V2AlC MAX phase
functional: phonons alone in PBEsol, at 300 K
mean free path of electrons at 300 K: 8.1 nm

hexagonal HgO in P63mc
functional: rev-vdW-DF2
formation energy: -0.24 eV/atom
experiment: HgO (Pnma): formation enthalpy = -21.5 kcal/mol (calorimetry)

hexagonal Li3Hg in P63/mmc
functional: PBE
density: 5.13 g/cm³
energy above competing phases: 8 meV/atom
cohesive energy: 1.53 eV/atom
states at Fermi level: 0.37 per eV per atom

CaB2C4 in Amm2
functional: r2SCAN+rVV10
formation energy: -0.32 eV/atom

monoclinic SnTa2O6 in C2/c
functional: r2SCAN
formation energy: -2.74 eV/atom

trigonal BiAlWO6 in P312
functional: HSE06
theoretical band gap: 2.79 eV

Pb3MgNb2O9 in Cmmm
functional: an optimally tuned hybrid with spin-orbit coupling
theoretical band gap: 3.20 eV
experiment: Pb3MgNb2O9 (alloy, Pm-3m): band gap = 3.41 eV (spectroscopic ellipsometry)

Tl3SbS3 in R3m
functional: r2SCAN+rVV10
lowest optical vibration at Γ: 21 cm⁻¹
highest vibration at Γ, with the longitudinal shift: 316 cm⁻¹
mean frequency of the polar vibrations: 71 cm⁻¹

cubic ThSn in Fm-3m
functional: r2SCAN
phonon-limited resistivity at 300 K along the best direction in r2SCAN: 35.67 μΩ cm
ratio of the highest to the lowest resistivity by direction in r2SCAN: 1
phonon-limited resistivity at 77 K by Ziman's formula in r2SCAN: 6.75 μΩ cm
rise of the phonon-limited resistivity with temperature at 300 K in r2SCAN: 0.35 % per K
Drude lifetime of the electrons at 300 K in r2SCAN: 45.9 fs
plasma energy in r2SCAN: 1.73 eV

cubic Pd2AgBi in Fm-3m
functional: r2SCAN
density: 12.10 g/cm³
energy above competing phases: 17 meV/atom
cohesive energy: 3.53 eV/atom
states at Fermi level: 0.34 per eV per atom

BaN in C2/m
functional: r2SCAN
remark: the magnetic order is undecided
largest atomic moment: 0.09 μB
magnetisation: 0.05 T
size of the spin polarisation at Fermi level: 20 %
lead of parallel spins over the best other order: 1 meV per magnetic atom

cubic LiScIn2Br6 in Fm-3m
functional: r2SCAN+rVV10
net magnetic moment: 0.00 μB/atom

NaZn4As3 in R-3m
functional: r2SCAN
volume: 20.2 Å³/atom
experiment: volume = 20.61 Å³/atom (200 K, diffraction)

TcRu2B5 in P-6m2
functional: B3LYP
net magnetic moment: 0.00 μB/atom

B1 YbAs
functional: r2SCAN+rVV10
largest atomic moment: 0.48 μB
magnetisation: 0.00 T
size of the spin polarisation at Fermi level: 0.0 %
lead of parallel spins over the best other order: -22 meV per magnetic atom
experiment: ordered moment = 0.82 μB (for Yb)

orthorhombic NbNi2Ir in Pmmn
functional: r2SCAN
root-mean-square Fermi velocity: 2.61 10⁵ m/s
ratio of the highest to the lowest plasma frequency: 1.01